First-principles data

## Ca2LaInS4 [No. 10]
r²SCAN results
volume: 26 Å³/atom

## ordered PtSe1.6Te0.4 [No. 156], neutral Pt-on-Te antisite defect (site 1 of 2), 45-atom cell
r²SCAN results
density of states within about 0.4 eV of the Fermi level: 0.239 states/eV per atom

## orthorhombic GeS [Pnma], sheet, 1 layer
rev-vdW-DF2 results
remark: doubtful: it relaxed to a cell whose proportions differ from the given one's by over 8%
ionization potential: 5.1 eV
experimental value: GeS (orthorhombic layered, Pnma): ionisation energy 5.74 eV (XPS)

## RhNiZn2 [Fm-3m], (110) surface, 8.2 Å film
vdW-DF3-opt2 results
density of states within about 0.2 eV of the Fermi level: 0.514 states/eV per atom

## (100)-oriented BaMgAgGe2 surface [No. 119], 4.5 Å film
GGA-PBEsol results
computed band gap: 0.0 eV

## (100)-oriented Fe2Pd8Al surface [No. 12], 6.6 Å film
EAM (force field) results
surface energy: 1.9 J/m2

## YZr5Zn6 [No. 71]
WC results
density of states within about 0.4 eV of the Fermi level: 0.707 states/eV per atom

## Y6MoO12 [No. 148]
GGA-PBEsol results
mean electronic relative permittivity: 4.917
long-wavelength refractive index (mean over directions): 2.217

## rhombohedral Ba2BiTaO6, substitutional Y impurity at the Ba site, 1 in 6
r²SCAN results
lattice constant a: 6.125 Å
lattice constant c: 14.48 Å
mean distance from the doped site to its 3 nearest neighbours: 2.279 Å
change in volume per atom: -0.779 %

## ordered Sr0.375Ca0.625 [No. 65], substitutional Y impurity at the Sr site (next to 10 Ca and 2 Sr), 16.7% Y
DFT-LDA results
density of states within about 0.4 eV of the Fermi level: 1.454 states/eV per atom

## (010)-oriented SrCaPdGa surface [No. 38], 10.9 Å film
r2SCAN+SOC results
density of states within about 0.2 eV of the Fermi level: 0.626 states/eV per atom

## Ca2CuF8 [C2/m]
GAM results
largest spin moment on one atom: 0.497 μB

## FeRhAs2 [No. 31]
r²SCAN results
density of states within about 0.4 eV of the Fermi level: 0.427 states/eV per atom

## ilmenite NiTiO3, substitutional P impurity at the O site, 1 in 24
r2SCAN+rVV10 results
remark: not the ground state
substitution energy: 6.5 eV

## (100)-oriented NiSbAs surface [No. 31], 9.3 Å film
r²SCAN results
density of states within about 0.2 eV of the Fermi level: 0.429 states/eV per atom

## In6N5As [No. 157]
r²SCAN results
volume: 17 Å³/atom

## LiInSe2 [No. 166]
optB88-vdW results
computed smallest direct gap: 1.058 eV
experimental value: LiInSe2 (Pna21): band gap 2.85 eV

## (0001)-oriented Ta4Mo surface [No. 166], 14.1 Å film
PET-MAD-S 1.6 (machine-learned potential) results
surface energy: 3.5 J/m2

## SrPtTeO6 [P312], (11-20) surface, 5.2 Å film
HSE results
ionization potential: 7.2 eV

## PdNi3 [No. 12]
PET-OMat-S (machine-learned potential) results
formation energy: 0.0 eV/atom

## Mg4IrCu [No. 123], neutral interstitial C atom, 24-atom cell, from the pure elements
optB88-vdW results
remark: doubtful: it includes the strain energy of another functional's geometry
formation energy: 2.0 eV

## Cs2FeNiC6N6 [No. 225], neutral Cs vacancy, 32-atom cell
TASK results
net spin moment of the cell: 5.008 μB
largest spin moment on one atom: 1.753 μB

## CsNiI3 [P63/mmc], (10-10) surface, 13.7 Å film
HSEsol results
remark: not the ground state
ionization potential: 5.5 eV

## (100)-oriented BaRuIrGe2 surface [No. 119], 12.8 Å film
r2SCAN+SOC results
density of states within about 0.2 eV of the Fermi level: 0.466 states/eV per atom

## SnZnGe2O6 [R3], neutral F interstitial, 40-atom cell
r2SCAN-L results
density of states within about 0.4 eV of the Fermi level: 0.045 states/eV per atom

## Cd4Hg3S6Se [No. 160], neutral S vacancy (site 6 of 6), 42-atom cell, from the pure elements
HSE results
remark: doubtful: it includes the strain energy of another functional's geometry
formation energy: 2.1 eV

## Zn2PSb3 [Cmc21]
r²SCAN results
computed band gap: 0.0 eV

## Li9Mg2CoO3 [No. 164]
LDA (VWN) results
density of states within about 0.4 eV of the Fermi level: 0.577 states/eV per atom
spin polarisation near the Fermi level: -59.73 %
largest spin moment on one atom: 1.440 μB

## BaTa2O6 [No. 162]
DFT-LDA results
computed band gap: 4.3 eV
experimental value: BaTa2O6 (orthorhombic): band gap 4.1 eV

## Y3Sc4N7 [No. 107]
SevenNet-l3i5+D3(BJ) (machine-learned potential) results
bulk modulus: 182 GPa

## LaAg4Si2 [No. 10]
GGA-PBEsol results
volume: 18 Å³/atom

## TaWSiC3 [Cm]
HSE results
volume: 12 Å³/atom